DFT results

In4Te3 (Pnnm); rVV10; calculated smallest valence-to-conduction band separation at the same k-point 0.07 eV [measured: band gap 0.48 eV]
crednerite MnCuO2, on the r2SCAN+U structure; r²SCANh; calculated bandgap 1.53 eV
ScSI (Pmmn); MS2; calculated bandgap 2.18 eV
Cu2ZnSnSe4 (I-42m); r²SCANh; E_form -0.52 eV atom⁻¹ [measured: Cu2ZnSnSe4 (I-4): formation enthalpy -392 kJ/mol (calorimetry of direct synthesis from the elements)]
ZnBaP2O7 (P-1); BLYP; electronic part of the relative permittivity (εel) 2.82
CaC2 (I4/mmm); hybrid DFT (HSE06); lattice parameter a 3.878 Å; cell length c 6.380 Å [measured: a = 3.886, c = 6.401 Å (powder, diffraction)]
otavite (CdCO3) (R-3c); AM05; volume per atom 11.6 Å³ per atom [measured: volume 11.39 Å³/atom (diffraction)]
V4Ba3O13 (C2/c); RPBE (remark: it relaxed far from the starting structure); electronic part of the relative permittivity (εel) 3.26